DFT results

| compound | symmetry | case | theory | remark | result | experiment |
|---|---|---|---|---|---|---|
| SmCuS₂ | P2₁/c, no. 14 | at 300 K | r2SCAN | - | 50% thermal conductivity accumulation frequency 38 cm-1; 90% thermal conductivity accumulation frequency 106 cm-1 | - |
| NiSnO₃ | R3̄, no. 148 | - | r2SCAN+U and HSE06 | - | highest longitudinal-optic (LO) polar mode frequency 665 cm-1 | - |
| Ho(CH3ON)2(HCO2)3 | C2 | - | r2SCAN | - | position of the strongest infrared absorption band 1708 cm-1; highest infrared intensity among the vibrational modes 1696 km/mol; total IR intensity 13858 km/mol; highest longitudinal-optic (LO) polar mode frequency 3560 cm-1 | - |
| half-Heusler YPdSb | - | - | r2SCAN | without LO-TO splitting | highest phonon wavenumber at q = 0 (without LO–TO splitting) 174 cm-1 | - |
| CdAlSbS | R3m | holes | HSE06+SOC | - | thermopower at 900 K for a doping level of 1e+18 cm⁻³ 517 μV K⁻¹; thermopower at 900 K for a doping level of 1e+19 cm⁻³ 353 μV K⁻¹; thermopower at 900 K for a doping level of 1e+20 cm⁻³ 175 μV K⁻¹; thermopower at 900 K for a doping level of 1e+21 cm⁻³ 75 μV K⁻¹ | - |
| Hf₃TiO₈ | P1̄, no. 2 | - | HSE06 | - | electronic dielectric constant 4.66; optical index n 2.16; refractive index anisotropy (Δn) 0.090; sub-gap reflectivity R 0.135; optical polarizability 17.5 Å³ per formula unit | - |
| Ba₃Al₄O₉ | P1̄, no. 2 | - | r2SCAN | - | NN Al–O separation 1.73 Å; NN Ba–O separation 2.48 Å | - |
| Ge₂ON₂ | Cmc2₁, no. 36 | - | r2SCAN | - | position of the strongest infrared absorption band 761 cm-1; highest infrared intensity among the vibrational modes 1237 km/mol; total IR intensity 4421 km/mol; highest longitudinal-optic (LO) polar mode frequency 961 cm-1 | - |
| Bi₃CuS₅ | C2/m, no. 12 | - | r2SCAN+SOC | The undoped crystal's own electrons and holes change the coefficient by 10 μV/K or more up to 10¹⁹ per cm³ at 300 K, up to 10²⁰ at 600 K and up to 10²⁰ at 900 K, and the second set's often at heavier doping and lower temperature too. Those values, of which some even have their sign reversed, hang on the gap, and on giving electrons and holes the same relaxation time. r2SCAN usually makes a gap too narrow. HSE06 gives these bands a gap of 0.38 eV | Seebeck coefficient S of the undoped material at 300 K -47 μV K⁻¹; Seebeck coefficient S of the undoped material at 600 K -10 μV K⁻¹; Seebeck coefficient S of the undoped material at 900 K -3 μV K⁻¹ | - |
| Pd2Sc2O7 | Fd-3m | - | r2SCAN+SOC | - | Seebeck coefficient S of the undoped material at 900 K -645 μV K⁻¹ | - |
| Zn₂SnGeN₄ | Pmn2₁, no. 31 | n-type conduction | r2SCAN+SOC | - | thermopower at 900 K for a doping level of 1e+18 cm⁻³ -390 μV K⁻¹; thermopower at 900 K for a doping level of 1e+19 cm⁻³ -204 μV K⁻¹; thermopower at 900 K for a doping level of 1e+20 cm⁻³ -74 μV K⁻¹ | - |
| barite-type EuSO₄ | - | - | r2SCAN | - | magnetization M 1.17 μB/atom | - |
| BiMg2ScO6 | R3 | electrons | HSE06+SOC | - | highest power factor normalised by the relaxation time at 300 K 2.9 ×10¹⁰ W/(m K² s); highest power factor normalised by the relaxation time at 600 K 7.5 ×10¹⁰ W/(m K² s); highest power factor normalised by the relaxation time at 900 K 13 ×10¹⁰ W/(m K² s) | - |
| MnSeO₄ | Cmcm, no. 63 | at 600 K | r2SCAN+U | - | median mean free path of heat carriers 7.3 nm; median group velocity of heat-carrying phonons 2.5 km s⁻¹; median relaxation time of heat-carrying phonons 2.8 ps | - |
| InAlP2 | P-4m2 | - | r2SCAN | - | electronic dielectric constant 8.34; ionic permittivity 2.57; optical index n 2.89; refractive index anisotropy (Δn) 0.020; sub-gap reflectivity R 0.236; optical polarizability 15.6 Å³ per formula unit | InAlP2 (alloy, F-43m): refractive index 2.9251 (film, at 1735.21 nm, spectroscopic ellipsometry at 1.735 µm) |
| alpha-SnS | Pnma, no. 62 | n-type conduction | r2SCAN+SOC | The undoped crystal's own electrons and holes change the coefficient by 10 μV/K or more up to 10¹⁸ per cm³ at 900 K, and the second set's often at heavier doping and lower temperature too. Those values hang on the gap, and on giving electrons and holes the same relaxation time. r2SCAN usually makes a gap too narrow. HSE06 gives these bands a gap of 1.17 eV | thermopower at 300 K for a doping level of 1e+18 cm⁻³ -390 μV K⁻¹; thermopower at 300 K for a doping level of 1e+19 cm⁻³ -200 μV K⁻¹; thermopower at 300 K for a doping level of 1e+20 cm⁻³ -70 μV K⁻¹; thermopower at 300 K for a doping level of 1e+21 cm⁻³ -40 μV K⁻¹ | - |
| ZnAl2TeSe3 | P1 | - | r2SCAN and r2SCAN+rVV10 | signs depend on the cell's orientation | ionic contribution to the electro-optic coefficient r41 -0.27 pm/V; ionic contribution to the electro-optic coefficient r52 -0.27 pm/V; ionic contribution to the electro-optic coefficient r63 -0.13 pm/V; ionic contribution to the electro-optic coefficient r11 -0.20 pm/V; ionic contribution to the electro-optic coefficient r53 -0.18 pm/V; ionic contribution to the electro-optic coefficient r23 -0.04 pm/V | - |
| HfSiSe | P4/nmm | - | r2SCAN | - | Drude plasma frequency in the a direction 4.2 eV; c-axis plasma frequency 1.3 eV | - |
| BaSm₂S₄ | Pnma, no. 62 | at 300 K | r2SCAN+rVV10 | - | 50% thermal conductivity accumulation frequency 43 cm-1; 90% thermal conductivity accumulation frequency 101 cm-1 | - |
| MnAl₂WO₈ | Cmmm, no. 65 | - | r2SCAN+U and HSE06 | - | highest longitudinal-optic (LO) polar mode frequency 892 cm-1 | - |
| K₄P₃ | Cmcm, no. 63 | - | r2SCAN+SOC | The undoped crystal's own electrons and holes change the coefficient by 10 μV/K or more up to 10²¹ per cm³ at 300 K, up to 10²¹ at 600 K and up to 10²¹ at 900 K, and the second set's often at heavier doping and lower temperature too. Those values, of which some even have their sign reversed, hang on the overlap, and on giving electrons and holes the same relaxation time. r2SCAN can close a real gap. HSE06 gives these bands no gap | intrinsic carrier density at 300 K 2.1e+21 cm^-3; intrinsic carrier density at 600 K 2.1e+21 cm^-3; intrinsic carrier density at 900 K 2.1e+21 cm^-3 | - |
| K₂SrNb₆Cl₁₈ | R3̄, no. 148 | - | r2SCAN | - | Cl c-axis RMS displacement at 298 K 0.134 Å; rms vibrational amplitude of chlorine in a direction perpendicular to c at 298 K 0.134 Å | - |
| LaP₅ | P2₁/m, no. 11 | - | HSE06+SOC | - | intrinsic σ/τ at 300 K 1.6e-05 ×10¹⁸ per Ω m s; intrinsic σ/τ at 600 K 0.017 ×10¹⁸ per Ω m s; intrinsic σ/τ at 900 K 0.22 ×10¹⁸ per Ω m s | - |
| ordered Ba₀.₂Sr₀.₈Te | I4/mmm, no. 139 | at 600 K | r2SCAN+rVV10 | - | frequency at which the normalised accumulated lattice thermal conductivity for 100 nm crystallites reaches 50% 59 cm-1; frequency at which the normalised accumulated lattice thermal conductivity for 100 nm crystallites reaches 90% 88 cm-1 | - |